crystal; space group; observed; method; V/N [Å³ per atom]
Cu2Sb-type MnAlGe; P4/nmm; volume = 15.15 Å³/atom (diffraction); LDA; 14.0